Simulation summary

Compound; Symmetry; Case; Functional; Remark; Result; measured
InAl3N4; Cm; neutral Al vacancy (site 1 of 3), 32-atom cell; DFT-PBEsol; doubtful: the moment doesn't fit the electron count, so bands are partly filled on this k-mesh; "total spin moment ms of the cell 2.106 μ_B; highest spin moment of any atom 0.421 μ_B"; -
rhombohedral Ba3Zr2Nb2O12; R-3m, no. 166; -; SevenNet-l3i5 (machine-learned potential); -; "C44 105.6 GPa; highest zone-center phonon frequency of the computed cell 805.7 1/cm; Poisson's ratio (Voigt–Reuss–Hill average) 0.261; polycrystalline longitudinal sound velocity 7.063 km s⁻¹; shear sound speed (polycrystalline) 4.017 km s⁻¹; θD from the mean sound velocity 537.6 K"; -
γ′-TaCo3(111) slab; -; thickness t = 4.1 Å; MS2; doubtful: it includes the strain energy of another functional's geometry; E_surf 3.2 J/m^2; -
tetragonal Ag2InGaTe4; I-4, no. 82; -; WC; -; mean atomic volume 32 Å^3/atom; -
rhombohedral ordered Ge0.2Si0.8; R3m, no. 160; neutral Ge monovacancy (site 1 of 2), 30-site supercell, μ_Si at the Si-rich limit; DFT (LDA); doubtful: it includes the strain energy of another functional's geometry; defect formation energy 4.0 eV; -
rock-salt ZnO; Fm-3m, no. 225; -; PBE0@PBE; -; calculated band-gap energy 3.2 eV; ZnO (P63mc): band gap 3.2 eV (bulk)
hexagonal SnC; P6_3mc, no. 186; neutral C monovacancy (site 2 of 2), (0001)-oriented, in-plane biaxial strain of +0.8%, supercell size 32 atoms; DFT (LDA); -; calculated HOMO-LUMO energy gap ΔEHL 0.000 eV; -
tetragonal La2Ni2In(100) slab; P4/mbm, no. 127; thickness t = 3.8 Å; vdW-DF; -; D(E) averaged from about 0.2 eV below to about 0.2 eV above EF 0.760 states/eV per atom; -
monoclinic TiMoN2O2; C2/m, no. 12; -; DFT-PBEsol; -; electron band mass 0.88 m0; -
ZrO2; Pnma; (010) surface, 4.0 Å film; DFT-r2SCAN; -; calculated band-gap energy 5.3 eV; bulk ZrO2 (P21/c): band gap 5.5 eV
orthorhombic BaTa2O6(100) slab; Pbam, no. 55; thickness t = 12.2 Å; DFT-PBE; -; electron affinity χ 3.2 eV; -
orthorhombic BaAg2TiSe4(001) slab; I222, no. 23; thickness t = 12.6 Å; DFT-PBEsol; -; "nearest-neighbor distance averaged over all atoms 2.550 Å; slab thickness between the outermost nuclei 11.26 Å; minimum nearest-neighbour distance 2.395 Å"; -
trigonal WMoS2Se2; P3m1, no. 156; neutral Se monovacancy (site 1 of 4), 36-site supercell, all Δμ = 0 relative to the elemental phases; PBE+D3(BJ); -; defect formation energy 2.9 eV; -
spinel CuCr2Se4; -; -; DFT-PBE; -; magnetization M 0.7 Bohr magnetons per atom; saturation moment per atom 0.7157 μB (single crystal, magnetization)
MgZnO2; Cm; (010) surface, 5.0 Å film; HSE06@PBE; -; calculated band-gap energy 3.8 eV; Mg0.5Zn0.5O (alloy): band gap 4.5 eV (film)
Na3As-type Li3P(10-10) slab; -; thickness t = 14.6 Å; DFT-r2SCAN; -; IP 3.9 eV; -